## PtIn2 [I4/mcm]
DFT (PBE) results
volume: 21.1 Å3/atom
measured: PtIn2 (Fm-3m): volume = 21.48 Å³/atom (diffraction)

## C54 TiGe2 [Fddd]
DFT (r2SCAN) results
volume: 15.8 Å3/atom
measured: volume = 15.97 Å³/atom (diffraction)

## 4H-SiC, doped with 10^20.7 cm⁻³ Al, grown at 2200 °C with anion share 1
HSE06 defect energies in mass action results
log₁₀ of the hole density in cm⁻³: 20.36
log₁₀(solubility/cm⁻³): 20.30
thermodynamic supersaturation: 0.460 eV

## CuCr2O7 [C2/c]
DFT (r2SCAN) results
volume: 15.4 Å3/atom